Simulation summary

crystal & symmetry & case & method & remark & result & measured \\
\hline
CGe7Si2 & R3m, No. 160 & - & PET-OMat-S (machine-learned potential) & - & modulus of rigidity (Hill average) 43.12 GPa; Young's modulus (Voigt–Reuss–Hill average) 107.4 GPa; second-order elastic constant C11 121.1 GPa; second-order elastic constant C12 49.09 GPa; second-order elastic constant C13 31.32 GPa; second-order elastic constant C33 168.4 GPa & - \\
CrF6Ge2 & P-1, No. 2 & - & revPBE0 & - & theoretical band gap 4.27 eV & - \\
Ti5Al2CN2 & R-3m & - & r2SCAN & - & unit cell dimension a 3.017 Å; cell parameter along the c axis 48.16 Å; mass density 4.375 g/cc; mean nearest-neighbour distance 2.233 Å & - \\
tungsten triselenide & P4/mbm, No. 127 & - & PBEsol & - & mean atomic volume 35.3 Å³ per atom & - \\
Mn3Te8W & R-3m, No. 166 & - & N12-SX & - & maximum atom-resolved spin moment 3.303 Bohr magnetons & - \\
CuHfIr2 & P4/mmm, No. 123 & - & mBEEF & - & theoretical band gap 0.00 eV & - \\
4H-carborundum & P6_3mc, No. 186 & under +4.5% shear between [1-100] and [11-20] & evGW@r²SCAN & - & theoretical direct gap E_g,dir 4.500 eV & unstrained SiC (3C, F-43m): smallest direct gap = 6.0 eV (298 K) \\
C4H12Br6O4Ta2 & P-1 & - & HSE06+D3(BJ) & - & mean atomic volume 14.5 Å³ per atom & volume = 14.38 Å³/atom (100 K, diffraction) \\
cubic SrVO3 & Pm-3m & - & r²SCAN+rVV10 & - & N(E) within ~0.2 eV of E_F 0.325 states/eV per atom & - \\
CsKTeF6 & P312 & +3.6% shear strain between [0001] and [11-20] & r2SCAN & - & energy at which optical absorption first reaches 10 per micrometre 4.652 eV; 589 nm reflectivity 4.675 %; refractive index at a wavelength of 589 nm 1.552; Im(ñ) at 589 nm 0.000; refractive index at a wavelength of 193 nm 1.346; Im(ñ) at 193 nm 0.001 & - \\
ordered NbSn1.5Ge0.5 & Fdd2, No. 43 & - & PET-MAD-S 1.6 (machine-learned potential) & without LO-TO splitting & ω_max(Γ) 263 cm^-1 & - \\
C3SiTaV & P3m1, No. 156 & ε_[1-100] = -1%, uniaxial & PBEsol & - & N(E) within ~0.2 eV of E_F 0.465 states/eV per atom; total energy per atom referenced to zero strain 1.113 meV per atom; uniaxial stress (+ tensile, − compressive) -2.862 GPa & - \\